Calculated properties

[GGA-PBE] Sc2CuSiN4 (space group P-6m2): formation energy = -0.69 eV per atom
[MACE-MPA-0 (machine-learned potential)] InAu2N (space group P4/mmm, no. 123): volume = 22.8 Å³ per atom
[SevenNet-l3i5 (machine-learned potential)] orthorhombic BaF2 (space group Pnma, no. 62): volume = 18.8 Å³ per atom [experimental value: BaF2 (Fm-3m): volume = 19.86 Å³/atom (diffraction)]
[MS2] MnPd2Cu (space group Fm-3m) (remark: doubtful: it includes the strain energy of another functional's geometry): formation energy = -0.28 eV per atom
[PBE+D3(BJ)] ordered W0.25Mo0.75S2 (space group P-6m2, no. 187), -0.75% uniaxial deformation along [11-20]: mean transverse strain = 0.134 %
[GGA-PBEsol] orthorhombic perovskite NaSbO3, input geometry: Pna21, No. 33: volume = 11.5 Å³ per atom [experimental value: volume = 11.21 Å³/atom (diffraction)]
[SevenNet-0 (machine-learned potential)] orthorhombic La2TiO5, (010)-plane biaxial strain: +2%: volume = 16.1 Å³ per atom [experimental value: unstrained La2TiO5 (Pnma): volume = 15.47 Å³/atom (diffraction)]
[PET-OMat-S (machine-learned potential)] tetragonal WSi2 (space group I4/mmm, no. 139), ε = +2% along [001], all other strain components zero: lowest optical phonon at the zone centre (negative if imaginary) = 249.6 cm⁻¹
[r²SCAN] fcc Co: bulk modulus = 210 GPa [experimental value: bulk modulus = 182 GPa (300 K)]
[PBE0@PBE] BeZn3S4 (space group P3m1, no. 156), (11-20)-plane biaxial strain: +1%: computed smallest direct gap = 4.413 eV
[MACE-MPA-0 (machine-learned potential)] Nb2MoVO8 (space group Pm), -2% uniaxial strain along [100] (remark: doubtful: it relaxed to a cell whose proportions differ from the given one's by over 8%): energy relative to the unstrained cell = 1.330 meV/atom, uniaxial stress, positive in tension = -1.727 GPa
[GGA-PBE] PbSnO3 (space group Amm2, no. 38): lowest optical phonon at the zone centre (negative if imaginary) = -54.81 cm⁻¹
[PBE+D3(BJ)] GaS (space group R-3m): formation energy = -0.73 eV per atom [experimental value: GaS (P63/mmc): formation enthalpy = -46.4 kcal/mol (298 K, combustion calorimetry)]
[SCAN] Ru3Ir2NiCu2 (space group C222, no. 21): density of states within about 0.2 eV of the Fermi level = 1.142 states/eV per atom
[PET-OMat-S (machine-learned potential)] Sr4Sn3 (space group I-43d, no. 220) (remark: without LO-TO splitting): highest zone-center phonon frequency = 118 cm⁻¹
[r²SCAN] AuTe2I (space group Pmma) (remark: doubtful): density of states within about 0.2 eV of the Fermi level = 0.097 states/eV per atom
[r²SCAN] Mn2OSe (space group I-4m2, no. 119) (remark: not the ground state; doubtful: it includes the strain energy of another functional's geometry): formation energy = -0.83 eV per atom
[GGA-PBE] PbLa2SnO6 (space group R3, no. 146) (remark: doubtful): mean electron effective mass = 1.54 electron masses
[PBE+D3(BJ)] K2Se3 (space group Cmc21, no. 36), (010)-plane biaxial strain: -3% (remark: doubtful): mean electron effective mass = 0.59 electron masses
[r2SCAN+D3(BJ)] Mo4S3Se4Te (space group Cm, no. 8), -1.6% uniaxial deformation along [010]: computed band gap = 0.76 eV
[r²SCAN] Si3C (space group P3m1, no. 156), (0001)-plane biaxial strain: +2.4%: density of states within about 0.4 eV of the Fermi level = 0.124 states/eV per atom, energy relative to the unstrained cell = 12.94 meV/atom, mean in-plane stress, positive in tension = 5.601 GPa
[WC] B-alpha CsSnI3: computed smallest direct gap = 0.156 eV
[PET-OMAD-S (machine-learned potential)] ordered Ga0.75Al0.25N (space group Pmc21, no. 26), +3% uniaxial deformation along [100]: volume = 11.3 Å³ per atom
[GGA-PBE] A15 Ti3Sb, -2.4% uniaxial deformation along [001]: density of states within about 0.2 eV of the Fermi level = 1.679 states/eV per atom, energy relative to the unstrained cell = 5.189 meV/atom, uniaxial stress, positive in tension = -3.936 GPa
[SevenNet-0+D3(BJ) (machine-learned potential)] SnSiCO6 (space group P2): lowest optical phonon at the zone centre (negative if imaginary) = -158.3 cm⁻¹
[GGA-PBE] bronze-phase TiO2, (001)-plane biaxial strain: +1.6%: lattice constant a = 12.47 Å, lattice constant b = 3.819 Å, lattice constant c = 6.553 Å, density = 3.561 g/cm³, mean distance to the nearest neighbour = 1.874 Å, shortest distance from O to its first shell of neighbours = 1.774 Å [experimental value: TiO2 (C2/m): a = 12.179, b = 3.741, c = 6.525 Å (powder, diffraction, on the paper's own axes); unstrained TiO2 (TiO2(B), monoclinic, C2/m): density = 3.73 g/cm³]
[GFN1-xTB (tight binding)] Al3PAs2 (space group Imm2, no. 44): bulk modulus = 68 GPa
[HSE06@PBE] WSTe, sheet (remark: doubtful): electron affinity = 4.12 eV
[SevenNet-0 (machine-learned potential)] ZnIn4SiN6 (space group Cm, no. 8): lowest optical phonon at the zone centre (negative if imaginary) = 92.78 cm⁻¹
[PET-MAD-S 1.6 (machine-learned potential)] Sc3GaC (space group Pm-3m, no. 221): shear modulus (Hill average) = 91.01 GPa, Young's modulus (Hill average) = 213.4 GPa, elastic constant C11 = 255.0 GPa, elastic constant C12 = 35.37 GPa, elastic constant C44 = 80.26 GPa, Poisson's ratio (Hill average) = 0.172
[LDA] zinc-blende NbN (space group F-43m): density = 6.953 g/cm³, mean distance to the nearest neighbour = 2.024 Å, lattice constant a = 4.674 Å, shortest distance from Nb to another atom = 2.024 Å [experimental value: NbN (B1 (NaCl), Fm-3m): density = 8.43 g/cm³]
[rev-vdW-DF2] PbCdS2 (space group Cm, no. 8), at 0.5 gigapascals: volume = 23.5 Å³ per atom